Computed values

At the PBE+D3(BJ) level, MoSSe in P-6m2 shows a calculated smallest direct gap of 0.859 eV.

According to B3LYP, lead titanium tin oxide (PbTi2SnO6) in P4/mmm has a calculated smallest direct gap of 2.690 eV.

According to HSEsol, a two-dimensional crystal of titanium tin fluoride (TiSnF8) (both in-plane lattice constants changed by -2%) has a calculated smallest direct gap of 6.052 eV.

According to PBEsol, cadmium telluride (CdTe) (+1% uniaxial strain parallel to [111]) has a calculated smallest direct gap of 0.610 eV. In experiments on unstrained CdTe (F-43m), the band gap is 1.44 eV.

According to HSE06+D3(BJ)-ATM, 2H-CuGaO2 in P63/mmc (+2% biaxial strain in the (0001) plane, other dimensions held) has a calculated smallest direct gap of 3.273 eV. In the lab, CuGaO2 (Pna21) shows an optical gap of 1.47 eV (at an unstated temperature, by diffuse reflectance, on a powder).

According to HSEsol, Ga3P2Sb in I-4m2 (in the Ga3As2Sb lattice) has a calculated smallest direct gap of 0.882 eV. Experiment gives Ga3P2Sb (alloy, F-43m) a band gap of 1.7 eV (film, spectroscopic ellipsometry).

According to PBE, lead zirconium tin oxide (Pb2ZrSnO6) in P4/mmm has a calculated smallest direct gap of 2.156 eV.

At the revTPSS level, yttrium gallium aluminum nitride (YGa2AlN4) in Pm (+0.8% uniaxial strain parallel to [100]) shows a calculated smallest direct gap of 1.840 eV.

At the rev-vdW-DF2 level, ZrSiN2O in Cc shows a calculated smallest direct gap of 3.400 eV.

According to PBEsol, GaAl2In3P3As3 in Cm (-1% uniaxial strain parallel to [001]) has a calculated smallest direct gap of 0.974 eV.

According to HSE06, NaBiSn2O6 in P4mm (on the lattice of NaBiTi2O6) has a calculated smallest direct gap of 3.952 eV.

At the revPBE+D3(BJ) level, chalcopyrite GaCuS2 (initial space group Cc) shows a calculated smallest direct gap of 0.941 eV. In the lab, GaCuS2 (I-42d) shows a band gap of 2.48 eV (chalcopyrite, polycrystal, 300 K, direct, photoacoustic spectroscopy).

At the HSE06 level, GaIn3Te2Se2 in C2 (-2.4% uniaxial strain parallel to [001]) shows a calculated smallest direct gap of 0.792 eV.

At the HSE06@PBE level, K2HN in R3m shows a calculated smallest direct gap of 2.006 eV.

At the HSE06@PBE level, In3GaSe4 in P3m1 (-2% biaxial strain in the (10-10) plane) shows a calculated smallest direct gap of 0.828 eV.

According to r²SCAN, CaH2 in P42/mnm (at 16 GPa) has a calculated smallest direct gap of 1.876 eV.

At the HSE06 level, C in Fd-3m (-0.5% biaxial strain in the (001) plane) shows a calculated smallest direct gap of 6.938 eV. As measured, unstrained C (diamond, Fd-3m) has a smallest direct gap of 7.3 eV (298 K).

At the PBE0@PBE level, thallium rhenium sulfide (TlReS4) in I4_1/amd (in the CsReS4 lattice) shows a calculated smallest direct gap of 2.647 eV.

At the PBE0@PBE level, GaInSSe in Pm (+1.5% strain along [100], no Poisson relaxation) shows a calculated smallest direct gap of 1.971 eV.

At the revPBE level, InSbTe3 in Cm (at p = 0.5 GPa) (remark: doubtful: the gap is so narrow that the bands may be crossed or inverted) shows a calculated smallest direct gap of 0.641 eV.

According to B3LYP, rhodochrosite (MnCO3) in R-3c has a calculated smallest direct gap of 5.491 eV and a highest spin magnetic moment among all atomic sites of 4.305 μ_B. Experimentally, MnCO3 (R-3c) has an ordered moment of 5 μB (calcite, for Mn).

At the HSE06@PBE level, HfSiO4 in Cmmm (+3% shear strain between [010] and [100]) shows a calculated smallest direct gap of 3.794 eV.

According to r²SCAN, GaB3N2As2 in Pmm2 has a calculated smallest direct gap of 1.261 eV.

At the HSE06@PBE level, a two-dimensional crystal of BiSb3S6 shows a calculated smallest direct gap of 1.537 eV.

According to r²SCAN, thortveitite-type Mg2As2O7 in C2/m (+1.6% strain along [100], no Poisson relaxation) has a calculated smallest direct gap of 3.830 eV.

At the PBE+D3(BJ) level, 1T-SnSe2 in P-3m1 (+4.5% shear strain between [11-20] and [1-100]) shows a calculated smallest direct gap of 0.834 eV. When unstrained SnSe2 (CdI2 type (C6), P-3m1) is measured, the smallest direct gap is 1.62 eV (direct transition, optical absorption).

According to GW (G₀W₀@PBEsol), gallium aluminum nitride (GaAl3N4) in P3m1 has a calculated smallest direct gap of 4.837 eV. Experiment gives Al0.75Ga0.25N (alloy, wurtzite, P63mc) a band gap of 5.25 eV (film, 300 K, deep-UV photoluminescence).

According to HSE06@PBE, AgHF2 in R-3m has a calculated smallest direct gap of 3.702 eV.

At the HSE06 level, SnGe3O8 in Immm shows a calculated smallest direct gap of 2.651 eV.

At the rev-vdW-DF2 level, 2H-SiC in P6_3mc shows a calculated smallest direct gap of 3.962 eV. Experimentally, SiC (3C, F-43m) has a smallest direct gap of 6.0 eV (298 K).

At the PBEsol level, yttrium bismuth aluminum oxide (YBiAl2O6) in P-3m1 shows a calculated smallest direct gap of 2.324 eV.

At the r²SCAN level, cesium cadmium phosphide (CsCd4P3) in R-3m shows a calculated smallest direct gap of 0.324 eV.